r2SCAN gives rhombohedral LuFeO3 (space group R3c) a maximum atomic magnetic moment μ_max of 3.76 Bohr magnetons, a volume magnetization μ0M of 0.00 T and a lowest energy among non-FM spin configurations, referenced to FM of -249 meV per magnetic atom. In the lab, LuFeO3 (P63cm) shows an ordered moment of 2.84 μB (for Fe, at 6 K, by neutron diffraction, on a bulk sol-gel sample). In the lab, LuFeO3 (Pnma) shows a saturation magnetisation of 0.0119 T (orthoferrite, weak net moment).
r2SCAN gives YFe2GaC (space group Cmcm) a maximum atomic magnetic moment μ_max of 2.09 Bohr magnetons, a volume magnetization μ0M of 0.00 T, an absolute spin polarisation at the Fermi level of 0.0 % and a lowest energy among non-FM spin configurations, referenced to FM of -157 meV per magnetic atom.
r2SCAN+U gives rhombohedral Fe2Cr2O3F6 (space group R-3c) a maximum atomic magnetic moment μ_max of 4.04 Bohr magnetons, a volume magnetization μ0M of 0.00 T and a lowest energy among non-FM spin configurations, referenced to FM of -86.1 meV per magnetic atom.
HSE06+D3 predicts that monoclinic CuBr2 (space group C2/m) has a maximum atomic magnetic moment μ_max of 0.56 Bohr magnetons, a volume magnetization μ0M of 0.00 T and a lowest energy among non-FM spin configurations, referenced to FM of -14 meV per magnetic atom. Experiment gives it an ordered moment of 0.39 μB (for Cu, at 1.8 K, by neutron diffraction, on a powder).
r2SCAN+U gives triclinic Co6O(PO4)4 (space group P-1) a maximum atomic magnetic moment μ_max of 2.77 Bohr magnetons, a volume magnetization μ0M of 0.00 T and a lowest energy among non-FM spin configurations, referenced to FM of -53 meV per magnetic atom.
PBE gives cubic perovskite CsEuF3 a maximum atomic magnetic moment μ_max of 6.67 Bohr magnetons, a volume magnetization μ0M of 0.72 T, an absolute spin polarisation at the Fermi level of 91 % and a lowest energy among non-FM spin configurations, referenced to FM of 2 meV per magnetic atom.
r2SCAN gives cubic NpMn2 (space group Fd-3m) a maximum atomic magnetic moment μ_max of 4.05 Bohr magnetons, a volume magnetization μ0M of 0.42 T and an absolute spin polarisation at the Fermi level of 67 %. As measured, NpMn2 (Fd-3m) has an ordered moment of 0.3 μB (powder, for Np, 5 K, polarized neutron diffraction at 60 kOe) and a saturation moment per atom of 0.13 μB (cubic Laves phase (MgCu2 type), magnetization).
r2SCAN+U predicts that triclinic CrAs2O7 (space group P1) has a maximum atomic magnetic moment μ_max of 1.72 Bohr magnetons, a volume magnetization μ0M of 0.20 T and a lowest energy among non-FM spin configurations, referenced to FM of 3 meV per magnetic atom.
r2SCAN+U gives 2H-AgFeO2 (space group P63/mmc) a maximum atomic magnetic moment μ_max of 4.02 Bohr magnetons and a volume magnetization μ0M of 0.00 T.
r2SCAN+U predicts that trigonal Na2FeTeO6 (space group P-31c) (remark: the magnetic order is undecided) has a maximum atomic magnetic moment μ_max of 1.85 Bohr magnetons, a volume magnetization μ0M of 0.20 T and a lowest energy among non-FM spin configurations, referenced to FM of 0.0 meV per magnetic atom.
PBE gives TiMnP (space group P-62m) a maximum atomic magnetic moment μ_max of 1.10 Bohr magnetons, a volume magnetization μ0M of 0.06 T, an absolute spin polarisation at the Fermi level of 9 % and a lowest energy among non-FM spin configurations, referenced to FM of -32 meV per magnetic atom.
r2SCAN+U predicts that monoclinic Ba2GdWO6 (space group C2/m) has a maximum atomic magnetic moment μ_max of 6.83 Bohr magnetons, a volume magnetization μ0M of 0.00 T and a lowest energy among non-FM spin configurations, referenced to FM of -13 meV per magnetic atom.